Q: What does DFT (r2SCAN) give for FeAs (F-43m)?
A: The theoretical VBM–CBM gap is 0.00 eV.
Experimentally, FeAs (Pnma) has a band gap of 0 eV (metallic, no gap).

Task: estimate the DFT (PBE) result for ZrTa2C3 (C2/m) (ordered variant in C2/m).
Answer: theoretical VBM–CBM gap 0.00 eV

Q: What does DFT (PBEsol) give for ScGaAl2N4 (Pm)?
A: The incompressibility is 180 GPa.

Task: estimate the MACE-MPA-0 (machine-learned potential) result for PbBeS2 (R-3m) (remark: without LO-TO splitting).
Answer: highest phonon wavenumber at q = 0 (without LO–TO splitting) 280 cm^-1

Task: estimate the DFT (PBE) result for Ga2S2Te (I41md).
Answer: formation energy -0.57 eV atom⁻¹

Q: What does MACE-MPA-0 (machine-learned potential) give for GdAgS2 (R3m)?
A: The average volume per atom is 26.6 Å3/atom.
As measured, GdAgS2 (P21) has a volume of 22.65 Å³/atom (diffraction).

Task: estimate the MEAM (force field) result for body-centered cubic Mg.
Answer: Hill-averaged shear modulus G_H 18.68 GPa, Young's modulus (Voigt–Reuss–Hill average) 48.06 GPa, C11 46.77 GPa, C12 32.85 GPa, C44 35.25 GPa and Poisson's ratio (Hill) 0.286
Measurements on Mg (P63/mmc) find a shear modulus of 17 GPa (approximate engineering value) and a Poisson's ratio of 0.29 (>99% pure). Measurements on Mg (hcp, P63/mmc) find a Young's modulus of 44.3 GPa (polycrystal).

Task: estimate the DFT (PBEsol) result for orthorhombic CaTiO3.
Answer: cell length a 5.431 Å, lattice parameter b 7.584 Å, c-axis lattice parameter 5.331 Å, ρ_calc 4.112 g/cm³, mean nearest-neighbor separation 2.022 Å and shortest bond length from Ca to its first coordination sphere 2.320 Å
Measurements on it find a = 5.38, b = 5.44, c = 7.639 Å (orthorhombic perovskite, single crystal, Pbnm setting, single-crystal X-ray diffraction, on the paper's own axes) and a density of 4.1 g/cm³ (orthorhombic phase II, 298 K).

Q: What does DFT (PBEsol) give for Sn4ZnSe5 (I4/mmm) (at 6 GPa)?
A: The average volume per atom is 22.8 Å3/atom.

Task: estimate the DFT (PBE) result for Cd2ZnS3 (Imm2).
Answer: cell length a 4.057 Å, lattice parameter b 12.23 Å, c-axis lattice parameter 5.793 Å, ρ_calc 4.463 g/cm³, mean nearest-neighbor separation 2.430 Å and shortest bond length from Zn to its first coordination sphere 2.356 Å

Task: estimate the DFT (PBEsol) result for CuAgAl2Se4 (I-4) (+1% biaxial strain in the (001) plane).
Answer: out-of-plane strain ε_⊥ for the (001) orientation -1.361 %

Q: What does rev-vdW-DF2 give for ordered SnS0.5Se0.5 (P21/m)?
A: The electron effective mass is 0.21 m_e.

Q: What does DFT (PBE) give for HfZrTi2O8 (C222) (+1.5% biaxial strain in the (001) plane) (remark: doubtful)?
A: The electron effective mass is 0.84 m_e.

Task: estimate the DFT (r2SCAN) result for HfGeSi2O8 (Immm).
Answer: ρ_calc 6.438 g/cm³, mean nearest-neighbor separation 1.824 Å, cell length a 5.755 Å, lattice parameter b 6.150 Å, c-axis lattice parameter 6.345 Å and average distance from the Hf site to its 6 nearest neighbors 2.020 Å

Q: What does DFT (PBEsol) give for GeO2 (Pccn)?
A: The electron effective mass is 0.40 m_e.

Task: estimate the DFT (PBE) result for Hf2Zr3O10 (I4/mmm) (+1% biaxial strain in the (001) plane).
Answer: cell length a 3.642 Å, c-axis lattice parameter 25.41 Å, ρ_calc 7.790 g/cm³, mean nearest-neighbor separation 2.217 Å, shortest bond length from Zr to its first coordination sphere 2.224 Å and maximum distance from Zr to its first-shell neighbors 2.226 Å

Task: estimate the revPBE result for LiCoPO4 (I-4) (remark: doubtful: it includes the strain energy of another functional's geometry).
Answer: formation energy -1.78 eV atom⁻¹

Q: What does GW (G0W0@PBE) give for InScN2 (P3m1) (+2% biaxial strain in the (0001) plane)?
A: The theoretical minimum vertical band gap is 1.939 eV.

Task: estimate the DFT (PBEsol) result for Zr4CAs4 (I4/mmm) (biaxially strained by +3% in the (001) plane).
Answer: strain energy 18.33 meV atom⁻¹ and average in-plane stress (tensile positive) 3.870 GPa

Q: What does r²SCAN+D3(BJ) give for cubic LaAlO3 (Pm-3m) (under 12 GPa)?
A: The theoretical minimum vertical band gap is 4.173 eV.
In experiments on LaAlO3 (R-3c) at ambient pressure, the band gap is 5.6 eV (single crystal, optical measurement).

Task: estimate the MACE-MPA-0+D3(BJ) (machine-learned potential) result for Ge2ZrSnO6 (R3m).
Answer: average volume per atom 14.3 Å3/atom

Task: estimate the PET-MAD-S 1.6+D3(BJ) (machine-learned potential) result for Ba2TiSnO6 (P4/mmm) (biaxially strained by -0.75% in the (110) plane).
Answer: average volume per atom 13.2 Å3/atom

Task: estimate the r²SCAN0 result for alpha′-NaV2O5 (starting from the Pmmn structure).
Answer: theoretical VBM–CBM gap 2.04 eV
In experiments on NaV2O5 (Pmmn), the optical gap is 0.9 eV (single crystal, 300 K, ellipsometry).

Task: estimate the DFT (PBE) result for Pt3Pb2TeS (R3m) (biaxially strained by +1.5% in the (0001) plane).
Answer: ρ_calc 11.35 g/cm³, mean nearest-neighbor separation 2.554 Å and out-of-plane strain ε_⊥ for the (0001) orientation -1.335 %